{"compound": "B2 HfRu(110) surface", "system": "6.8 Å film", "method": "PBEsol", "work function φ [eV]": 4.50}
{"compound": "AlB2-type lutetium diboride", "method": "TPSS", "electronic DOS in a window of about ±0.4 eV centered on the Fermi energy [states/eV per atom]": 0.282}
{"compound": "NbMoCo4", "space_group": "F-43m", "method": "PBE", "electronic DOS in a window of about ±0.4 eV centered on the Fermi energy [states/eV per atom]": 1.655}
{"compound": "InGa2P3", "space_group": "P63mc", "system": "(10-10) surface, 10.2 Å film", "method": "PBEsol", "surface formation energy [J/m2]": 0.64}
{"compound": "HfTiZr2O8", "space_group": "I-42m", "system": "neutral Ti-on-Zr antisite, 48-atom cell, from the pure elements", "method": "r2SCAN", "formation energy [eV]": 1.52}
{"compound": "PdS2", "space_group": "Pbca", "system": "(010) surface, 5.6 Å film", "method": "PBEsol", "electron affinity (EA) [eV]": 4.90}
{"compound": "Bi2Sb2SeTe5", "space_group": "Cm", "system": "neutral Bi-on-Sb antisite (next to 6 Te), 30-atom cell, from the pure elements", "method": "PBE+D3(BJ)", "formation energy [eV]": -0.25}
{"compound": "C15 ZrZn2", "space_group": "Fd-3m", "system": "Zn-site In, 1 in 16", "method": "r2SCAN+rVV10", "energy of substitution [eV]": 0.04}
{"compound": "MoReS4", "space_group": "Cm", "system": "2D slab, 2 layers", "method": "PBE+D3(BJ)", "cleavage energy Ecl [J/m2]": 0.59}
{"compound": "TiNbC2", "space_group": "P4/mmm", "method": "MACE-MPA-0 (machine-learned potential)", "Hill-averaged shear modulus GH [GPa]": 196.8, "Hill Young's modulus EH [GPa]": 483.1, "alloy formation enthalpy from the Fm-3m parent compounds TiC and NbC [meV/atom]": -25.94, "VRH Poisson's ratio": 0.227, "polycrystalline longitudinal sound velocity [km/s]": 9.383, "polycrystalline transverse sound velocity [km/s]": 5.575}
{"compound": "ζ-Fe2N-type ditungsten carbide(001) surface", "system": "7.8 Å film", "method": "PBE", "remark": "doubtful: it includes the strain energy of another functional's geometry", "surface formation energy [J/m2]": 3.42}
{"compound": "HgLi3(110) surface", "space_group": "Fm-3m", "system": "9.2 Å film", "method": "PBE", "mean nearest-neighbor separation [Å]": 2.808, "separation of the film's two opposite outermost atomic planes [Å]": 7.481, "shortest interatomic distance [Å]": 2.780}
{"compound": "lithium zinc antimonide", "space_group": "Pmmn", "system": "under +0.5% of biaxial strain in the (100) plane", "method": "optB88-vdW", "electronic DOS in a window of about ±0.4 eV centered on the Fermi energy [states/eV per atom]": 0.105}
{"compound": "boehmite (HAlO2)", "space_group": "Cmc2_1", "experiment": "formation enthalpy = -995.3 kJ/mol (powder, high-temperature oxide-melt calorimetry)", "method": "PBE+D3", "remark": "doubtful: it includes the strain energy of another functional's geometry", "ΔHf [eV/atom]": -2.33}
{"compound": "YCI", "space_group": "C2/m", "method": "LDA", "electronic DOS in a window of about ±0.4 eV centered on the Fermi energy [states/eV per atom]": 0.262}
{"compound": "Li3PS2Se2(110) surface", "space_group": "Fmm2", "system": "11.6 Å film", "method": "PBE", "mean nearest-neighbor separation [Å]": 2.249, "separation of the film's two opposite outermost atomic planes [Å]": 11.41, "shortest interatomic distance [Å]": 2.001}